compound, symmetry, system, functional, remark, result, experimental value
Hf2Se3Te, P-3m1, "N substituting for Se (site 1 of 3), 16.7% N", DFT (LDA), -, density of states within about 0.4 eV of the Fermi level 0.398 states/eV per atom, -
tetragonal TaNb2VO10, No. 81, "neutral antisite vanadium on the niobium sublattice, 28-atom host supercell, chemical potentials taken from the elemental phases", DFT-PBE, doubtful: it includes the strain energy of another functional's geometry, formation energy 1.58 eV, -
Hf2CSn MAX phase, P63/mmc, "S substituting for C, 1 in 8", DFT (LDA), doubtful, density of states within about 0.4 eV of the Fermi level 0.316 states/eV per atom, -
MgGeO3, C2/m, -, DFT-r2SCAN, -, computed band gap 3.50 eV, "MgGeO3 (Pbca): optical gap 5.68 eV (polycrystal, 295 K, diffuse reflectance)"
ZrSnS4, P2/m, "sheet, 2 layers", HSEsol, -, computed band gap 0.92 eV, -
TaNbSSe3, P3m1, "Te substituting for Se (site 2 of 6), 1 in 18", vdW-DF-C09, doubtful: it includes the strain energy of another functional's geometry, substitution energy 0.85 eV, -
BiIn2SbTe6, Cm, -, PET-MAD-S 1.6+D3(BJ) (machine-learned potential), -, shear modulus (Hill average) 13.20 GPa; Young's modulus (Hill average) 34.82 GPa; Poisson's ratio (Hill average) 0.319, -
layered hexagonal aluminium nitride (11-20), -, 5.0 Å thick, DFT-HSE06, -, ionization energy 5.79 eV, "AlN (P63mc): ionisation energy 9.5 eV (air-exposed epitaxial film, unchanged after sputter and anneal, synchrotron ARUPS)"
Ga2TeSe, R3m, "Cl substituting for Se, under -1% of biaxial strain in the (0001) plane (on the ordered crystal's own axes), 25% Cl", PBEsol+D3(BJ), -, computed widest gap near the Fermi level 0.223 eV; computed gap between filled and empty levels 0.000 eV, "GaTe0.5Se0.5 (alloy, monoclinic, C2/m): band gap 1.8 eV (nanostructure, photoluminescence)"
theta-Al2Cu (101), -, 3.8 Å thick, PBE+D4, doubtful: it includes the strain energy of another functional's geometry, surface energy 1.56 J/m2, -
bcc gold (110), -, 11.5 Å thick, WC, -, density of states within about 0.2 eV of the Fermi level 0.308 states/eV per atom, -
rhombohedral RuCuAl4, No. 166, "neutral antisite copper on the ruthenium sublattice, 24-atom simulation cell", DFT-PBEsol, -, density of states within about 0.4 eV of the Fermi level 0.383 states/eV per atom, -
Al2PSb, R3m, "(11-20) surface, 4.1 Å film", WC, doubtful: it includes the strain energy of another functional's geometry, surface energy 0.55 J/m2, -
monoclinic ordered Ge1.5Si1.5N4, No. 9, -, PET-OMat-S+D3(BJ) (machine-learned potential), -, formation energy -0.73 eV/atom, -
SiSn, Pmma, "(001) surface, 6.1 Å film, hydrogen-capped", DFT-HSE06, -, computed band gap 1.78 eV, -
tetragonal YB2C2, No. 127, -, rev-vdW-DF2, -, density of states within about 0.4 eV of the Fermi level 0.172 states/eV per atom, -
orthorhombic Ti3MoAl8, No. 38, "neutral antisite titanium on the aluminum sublattice (next to 8 Al, 2 Mo and 2 Ti), 36-atom simulation cell", optB88-vdW, -, density of states within about 0.4 eV of the Fermi level 0.563 states/eV per atom, -
monoclinic SnGeSi10, No. 6, -, DFT-PBEsol, -, bulk modulus 85 GPa, -
hexagonal BaAu2 (11-20), No. 191, 4.8 Å thick, DFT (LDA), doubtful, density of states within about 0.2 eV of the Fermi level 0.292 states/eV per atom, -
monoclinic ordered Al0.5Ga0.5N, No. 8, "neutral hydrogen interstitial, 32-atom simulation cell, -1% equibiaxial strain parallel to (11-20)", DFT-PBEsol, -, computed widest gap near the Fermi level 2.218 eV; computed gap between filled and empty levels 0.000 eV, -
monoclinic ordered Sc2Se0.5Te2.5, No. 8, "two-dimensional crystal, 2-layer-thick film", rev-vdW-DF2, -, ionization energy 5.51 eV, -
Zn3CdSSeTe2, Pmm2, -, DFT-PBE, -, bulk modulus 48 GPa, -
CuSn3O4, Pmm2, -, PBE+D3(BJ), -, volume 17.2 Å³/atom, -
orthorhombic TiGeSi2O8, No. 71, "neutral oxygen vacancy defect (next to 2 Si and 1 Ti), 36-atom simulation cell", DFT-PBEsol, "doubtful: the moment doesn't fit the electron count, so bands are partly filled on this k-mesh", net spin moment of the cell 0.963 μB; largest spin moment on one atom 0.259 μB, -